{"compound": "rhombohedral MnSnSe3", "space_group": "R3", "system": "spins alternating (0001) planes", "method": "PBEsol", "density of states within about 0.2 eV of the Fermi level [states/eV per atom]": 0.415, "spin polarisation near the Fermi level [%]": -31.34, "largest spin moment on one atom [μB]": 3.959}
{"compound": "orthorhombic SnO", "space_group": "Pmn2_1", "system": "-2.4% biaxial strain in the (010) plane", "method": "LDA", "lowest optical phonon at the zone centre (negative if imaginary) [cm⁻¹]": 98.45}
{"compound": "Pd2As", "space_group": "Cmc21", "system": "-0.75% biaxial strain in the (001) plane", "method": "PBE", "volume [Å³/atom]": 15.8, "experiment": "unstrained Pd2As (Cmc21): volume = 14.98 Å³/atom (diffraction)"}
{"compound": "rhombohedral K4AsF", "space_group": "R-3m", "method": "PET-MAD-S 1.6 (machine-learned potential)", "bulk modulus [GPa]": 19}
{"compound": "orthorhombic IrWO5", "space_group": "Amm2", "system": "-1.6% biaxial strain in the (001) plane", "method": "r2SCAN", "lattice constant a [Å]": 3.720, "lattice constant b [Å]": 3.867, "lattice constant c [Å]": 12.48, "density [g/cm³]": 8.437, "mean distance to the nearest neighbour [Å]": 1.874, "shortest distance from O to its first shell of neighbours [Å]": 1.788}
{"compound": "Ge5SiN8", "space_group": "R-3m", "method": "PBE", "remark": "doubtful: the result may have an error that comes from the set-up or the analysis", "mean electron effective mass [m_e]": 0.32}
{"compound": "rhombohedral In4GaAl2P7", "space_group": "R3m", "method": "GFN1-xTB (tight binding)", "elastic constant C44 [GPa]": 25.67, "Poisson's ratio (Hill average)": 0.319, "Vickers hardness (empirical estimate) [GPa]": 4.297, "longitudinal speed of sound in a polycrystal [km/s]": 5.221, "transverse speed of sound in a polycrystal [km/s]": 2.694, "elastic Debye temperature [K]": 310.5}
{"compound": "Pt6GaSb", "space_group": "P4/mmm", "method": "LDA", "remark": "doubtful: it includes the strain energy of another functional's geometry", "formation energy [eV/atom]": -0.28}
{"compound": "InBN2", "space_group": "P3m1", "method": "PBE", "mean electron effective mass [m_e]": 0.18}
{"compound": "zinc-blende MgSe", "space_group": "F-43m", "method": "PBE+D3(BJ)", "static dielectric constant": 7.0}
{"compound": "hexagonal GaAs", "space_group": "P6_3/mmc", "method": "GFN1-xTB (tight binding)", "volume [Å³/atom]": 19.8, "experiment": "GaAs (F-43m): volume = 22.59 Å³/atom (diffraction)"}
{"compound": "Ta3NbC4", "space_group": "P2/c", "method": "SevenNet-l3i5 (machine-learned potential)", "bulk modulus [GPa]": 317}